Calculated properties

- Ni5Ag (P4/mmm): MACE-MPA-0 (machine-learned potential) volume 12.1 A^3/atom
- cubic Sr2Si (Fm-3m): PET-OMAD-S (machine-learned potential) volume 35.5 A^3/atom; vs experiment: Sr2Si (Pnma): volume 33.35 Å³/atom (diffraction)
- TaRh₃ (P6₃/mmc): GGA-PBEsol volume 14.2 A^3/atom; vs experiment: TaRh3 (Pm-3m): volume 14.38 Å³/atom (diffraction)
- ordered Hf₀.₅Zr₀.₅Se₁.₅Te₀.₅ (P3m1), -1.5% strain applied along the [11̄00] axis: HSE06+D3(BJ) volume 24.5 A^3/atom
- KNa2PO3S (Cm), -0.5% biaxial strain in the (001) plane: GGA-PBEsol volume 16.3 A^3/atom
- HgMn4S2Te3 (R3m): r²SCAN (remark: not the ground state) volume 28.6 A^3/atom
- Ca2LaO3 (P-3m1): MACE-MPA-0 (machine-learned potential) volume 15.4 A^3/atom
- B2AsN (P-4m2), at 4 GPa: GGA-PBEsol volume 9.2 A^3/atom
- Zn₂Si (Fm3̄m), (001) biaxial strain, ε = -2%: PET-MAD-S 1.6 (machine-learned potential) volume 16.6 A^3/atom
- WTi5 (C2/m): r²SCAN volume 16.9 A^3/atom
- Mg4SeTe3 (R3m), -2.4% biaxial strain in the (0001) plane: GGA-PBEsol volume 30.6 A^3/atom
- Sr2ZnTe2F2 (P-4m2), +1.2% biaxial strain in the (100) plane: GGA-PBEsol volume 23.7 A^3/atom
- ordered Mg₀.₂₅Cd₀.₂₅Zn₀.₅Te₀.₇₅Se₀.₂₅ (Cm): PET-OMAD-S (machine-learned potential) volume 29.2 A^3/atom
- TiRh₂Si (Fmmm): SevenNet-0 (machine-learned potential) volume 14.0 A^3/atom
- TlHfS₂Cl (P2₁/m): GGA-PBEsol volume 25.5 A^3/atom
- SnSSe (P3m1): rVV10 volume 25.3 A^3/atom
- Mg₂ZnO₃ (I4/mmm), under 8 GPa: rigid-ion Morse (force field) volume 9.0 A^3/atom
- CoZn3Te4 (P-42m): r²SCAN volume 28.1 A^3/atom
- AlGa₃GeSb₂Te (Cm): r²SCAN volume 27.8 A^3/atom
- In2Al3As4Bi (R3m): GGA-PBEsol volume 26.6 A^3/atom
- rutile-type ZrO2 (P42/mnm), +2% biaxial strain in the (001) plane: rigid-ion Morse (force field) volume 13.1 A^3/atom; vs experiment: unstrained ZrO2 (P21/c): volume 11.88 Å³/atom (diffraction)
- ordered CsSnCl₂.₅I₀.₅ (Amm2), (001) biaxial strain, ε = +1%: MACE-MPA-0 (machine-learned potential) volume 39.3 A^3/atom
- Ba₂CoO₃ (Immm): rigid-ion Morse (force field) (remark: doubtful: it relaxed to a cell whose proportions differ from the given one's by over 8%) volume 17.6 A^3/atom
- HfZrGe2 (P4/mmm): GGA-PBEsol volume 19.6 A^3/atom
- ordered Sn₀.₆Ge₀.₄ (Imm2), under 0.5 GPa: GGA-PBEsol volume 29.6 A^3/atom
- Ba₃OS₂ (P3̄m1), +2.4% strain applied along the [11̄00] axis: LDA volume 26.9 A^3/atom
- Hg4SSe2Te (C2/m): r²SCAN+SOC volume 24.1 A^3/atom
- rocksalt SrO: r²SCAN volume 17.3 A^3/atom; vs experiment: volume 14.99 Å³/atom (diffraction)
- ZrAuPb (P6̄m2): PET-OMAD-S (machine-learned potential) volume 21.3 A^3/atom
- Ti₆AuAs₂ (P6̄2m): r²SCAN+SOC volume 16.5 A^3/atom
- FrRbAg₂Se₂ (C2/m): GGA-PBEsol volume 30.4 A^3/atom
- K4GaI5 (I4): PET-MAD-S 1.6 (machine-learned potential) volume 43.2 A^3/atom